* ordered InAs0.5Sb0.5 (space group Pmm2): PBEsol ΔH_f -0.12 eV/atom
* Zn2Ba2SiGe (space group P-6m2): MACE-MPA-0 (machine-learned potential) ΔH_f -0.43 eV/atom
* SnSb2Te4 (space group R-3m): LDA (remark: doubtful: it includes the strain energy of another functional's geometry) ΔH_f -0.15 eV/atom [experiment: formation enthalpy = -143.6 kJ/mol (powder, 298 K, EMF of concentration cells)]
* Sn3Ge7 (space group R3m): r2SCAN+rVV10 ΔH_f 0.09 eV/atom
* Hg2Sr2PAs (space group P-6m2): rMS-RPBEl ΔH_f -0.58 eV/atom
* PbSTe (space group P63mc): HSE06 (remark: doubtful: it includes the strain energy of another functional's geometry) ΔH_f 0.13 eV/atom
* CdAgLaP2 (space group P3m1): RPA@r2SCAN ΔH_f -0.75 eV/atom
* Ga2AgLiTe4 (space group I-42m): r2SCAN ΔH_f -0.52 eV/atom